Calculated properties

ZnBiS2I (space group C2/m) / DD-r2SCANH / calculated E_g 2.7 eV
MgPd5 (space group Cmmm) / HISS / electronic density of states near the Fermi level (within about 0.2 eV) 0.523 states/eV per atom
AlB2-type hafnium diboride (space group P6/mmm), under biaxial strain of +1.5% in the (10-10) plane / r2SCAN / c-axis lattice parameter 3.533 angstrom / density ρ 10.93 g cm⁻³ / average distance from each atom to its closest neighbor 2.042 angstrom / minimum first-shell coordination distance d_min of Hf 2.525 angstrom / maximum distance from Hf to its first-shell neighbors 2.542 angstrom / ε_⊥ (normal to the (10-10) plane) -0.424 %; vs observed: unstrained HfB2 (P6/mmm): a = 3.14, c = 3.48 Å (powder), density = 11.2 g/cm³ (ceramic, bulk density)
GeTe (space group Cmcm) / LDA (remark: doubtful: it relaxed to a cell whose proportions differ from the given one's by over 8%) / mean atomic volume 29 Å3/atom; vs observed: GeTe (Fm-3m): volume = 27.27 Å³/atom (diffraction)
Sn2CN4 (space group Aea2) / optB88-vdW / mean atomic volume 19 Å3/atom
1T-silicon ditelluride, lattice parameters set to AsTe2 values / r2SCAN / average distance from each atom to its closest neighbor 2.866 angstrom / average distance from the Si site to its 6 nearest neighbors 2.866 angstrom
MgIn2GeN4 (space group I-4) / PET-MAD-S 1.6 (machine-learned potential) / C44 106.8 GPa / Poisson's ratio (Voigt–Reuss–Hill average) 0.284 / longitudinal sound speed in the polycrystalline material 6.439 km/s / transverse elastic wave velocity in the polycrystal 3.535 km/s / θ_D from the mean sound velocity 491.7 K
MnCo7 (space group Fm-3m) / WC / net magnetization 1.7 μB per atom
Ca2LaNbO6 (space group R3), under biaxial strain of -1% in the (0001) plane / r2SCAN / ε_⊥ (normal to the (0001) plane) 1.062 %
WMoS4 (space group P-6m2) / r2SCAN+D3(BJ) (remark: without LO-TO splitting) / highest optical phonon frequency at Γ 474 1/cm
Rb2SrCd2S4 (space group C2/m), +2% biaxial (001) strain at constant perpendicular cell length / DD-RSH-CAM / calculated E_g 3.6 eV
HfTaIn4 (space group P4/mmm), under biaxial strain of -1% in the (001) plane / r2SCAN / lowest zone-centre optic mode frequency (negative when imaginary) 63.40 1/cm
cubic zinc(II) sulfide, under biaxial strain of -0.8% in the (110) plane / QSGW / calculated lowest direct band-gap energy E_dir 4.165 eV; vs observed: unstrained ZnS (zincblende, F-43m): band gap = 3.8 eV (direct)
BiNO2F6 (space group Cmmm), under an applied pressure of 6 GPa / PBEsol+D3(BJ) / mean atomic volume 12 Å3/atom
Ge3Si5 (space group R3m), uniaxial strain ε = -1.6% along [0001] / r2SCAN / strain energy per atom 3.068 meV per atom / longitudinal stress in uniaxial tension (+) or compression (−) -2.926 GPa
Zn2Hg2SeTe3 (space group P3m1), under biaxial strain of -2.4% in the (10-10) plane / Stillinger-Weber (force field) / lowest zone-centre optic mode frequency (negative when imaginary) 32.05 1/cm
HfZrSbP (space group R3m) / MS-B86bl / mean atomic volume 21 Å3/atom
MgCoGe (space group P4/nmm), +1.5% biaxial (001) strain at constant perpendicular cell length / HSE06 (remark: without LO-TO splitting) / highest optical phonon frequency at Γ 292 1/cm
SnSi3Ge2N8 (space group Pm) / HSE06 / calculated E_g 4.1 eV
Ti2PdN (space group R-3m) / r2SCAN+rVV10 / calculated E_g 0.0 eV
Rb2AuCl (space group R-3m) / LDA / m_e* 0.39 m₀
ZrSn3SSe7 (space group P3m1) / SCAN / m_e* 0.51 m₀
TlAlNAs (space group R3m) / r2SCAN / C33 87.38 GPa / C44 6.84 GPa / Poisson's ratio (Voigt–Reuss–Hill average) 0.374 / longitudinal sound speed in the polycrystalline material 3.327 km/s / transverse elastic wave velocity in the polycrystal 1.493 km/s / θ_D from the mean sound velocity 187.9 K
lithia (space group P4_2/mnm), under biaxial strain of -3.6% in the (110) plane / PBEsol (remark: without LO-TO splitting) / highest optical phonon frequency at Γ 771 1/cm; vs observed: unstrained Li2O (antifluorite, Fm-3m): highest zone-centre phonon = 520 cm⁻¹ (powder, Raman spectroscopy)
B2NP (space group P-4m2), under biaxial strain of +2% in the (001) plane / WC / mean atomic volume 9 Å3/atom
ringwoodite (magnesium orthosilicate), uniaxial strain ε = +1.5% along [111] / PBEsol (remark: without LO-TO splitting) / highest optical phonon frequency at Γ 805 1/cm; vs observed: unstrained Mg2SiO4 (spinel, Fd-3m): highest zone-centre phonon = 837 cm⁻¹ (powder, micro-Raman)
SrBi2S6 (space group P-31m) / PBEsol (remark: without LO-TO splitting) / highest optical phonon frequency at Γ 286 1/cm
In2GaAl2N5 (space group Imm2) / GW (G0W0 from PBEsol) / calculated lowest direct band-gap energy E_dir 2.022 eV
CdZn4Se4Te (space group Cm) / PET-OMAD-S (machine-learned potential) / mean atomic volume 25 Å3/atom
NaLiZrF6 (space group P312) / PBEsol / B_0 50 GPa
CoAl5 (space group I4/mcm) / SevenNet-l3i5 (machine-learned potential) / mean atomic volume 16 Å3/atom
H3F2 (space group P1), under an applied pressure of 6 GPa / PET-OMAD-S+D3(BJ) (machine-learned potential) / mean atomic volume 7 Å3/atom